* PbInNi6 [Pmm2, #25]: PBE net moment 0.00 μB/atom
* Pt3Ni3Al2 [Pmmm]: LDA net moment 0.13 μB/atom
* MnNbP2 [P-3m1]: revPBE net moment 0.52 μB/atom
* LuRhCo [Imma]: PW91 net moment 0.20 μB/atom
* Ga2CrMn [Fm-3m, #225], +0.75% shear strain between [110] and [001]: LDA net moment 1.04 μB/atom
* Cr2NbTa3N6 [Pm, #6], spins ferromagnetic: vdW-DF-C09 net moment 0.21 μB/atom
* PtFe3Na3O8 [R-3m, #166]: PBE (remark: not the ground state; doubtful: the cells may be in different spin or electronic states, so their differences needn't come from the stated change) net moment 0.94 μB/atom
* melilite-type CoBa2Si2O7, spins alternating (100) planes: r2SCAN net moment 0.00 μB/atom
* MnZnS2 [Cm], -0.75% biaxial strain in the (010) plane: PBEsol net moment 0.00 μB/atom
* RuHfPb2O6 [I4/m, #87], +2.4% biaxial strain in the (110) plane, other dimensions held: PBE net moment 0.20 μB/atom
* IrNi3 [Pmm2, #25], on the lattice of Ru3Ir: PBEsol net moment 0.66 μB/atom
* ReMo3S8 [P-6m2, #187]: LDA net moment 0.00 μB/atom
* MnAg4O3 [Ama2, #40]: PBE+U net moment 0.00 μB/atom
* tetrataenite (FeNi), started as P4/mmm: PBEsol net moment 1.57 μB/atom; vs lab value: FeNi (alloy, Fm-3m): saturation moment per atom 1.64 μB (magnetic induction)
* VNCl [Cmmm, #65]: LDA net moment 0.15 μB/atom
* VNbTi2O8 [C2/m, #12], at 1.5 GPa: PBE net moment 0.17 μB/atom
* corundum vanadium sesquioxide [R-3c, #167]: revTPSS net moment 0.45 μB/atom
* LaMnO3 [R-3c], spins alternating (0001) planes: PBE net moment 0.20 μB/atom
* Pd6TiGe3Si3 [P-6m2, #187]: PBEsol net moment 0.06 μB/atom
* Mn3LiKO6 [C2, #5]: PBEsol net moment 0.45 μB/atom
* WVS3Se [P3m1, #156]: rev-vdW-DF2 net moment 0.12 μB/atom
* sigma-Ni2P2O7 [P21/c]: PBE+U net moment 0.00 μB/atom
* NiCdCl4 [C2/m, #12], +2.4% uniaxial strain along [010], other dimensions held: PBE0 net moment 0.33 μB/atom
* FeK2Se2O6 [R-3m, #166]: r2SCAN net moment 0.00 μB/atom
* MoVS4 [P-3m1], -1% uniaxial strain along [1-100]: PBE net moment 0.11 μB/atom
* NbVO4 [Cmmm, #65], spins ferromagnetic: PBE+U net moment 0.31 μB/atom
* cobalt(II) iodide (CoI2) [P4/mmm, #123]: SCAN (remark: not the ground state) net moment 0.87 μB/atom
* AlWCo6 [P4/mmm]: LDA net moment 0.08 μB/atom
* vanadium diselenide (VSe2), sheet, +1.6% biaxial strain in its plane: HSE06 (remark: not the ground state) net moment 0.36 μB/atom
* GaInCo3O6 [Cm, #8]: r2SCAN net moment 0.00 μB/atom
* Ni [Fm-3m], started as fcc: r2SCAN net moment 0.70 μB/atom; vs lab value: saturation moment per atom 0.615 μB (fcc, 0 K)
* Co3Rb2S4 [Fmmm, #69]: WC net moment 0.33 μB/atom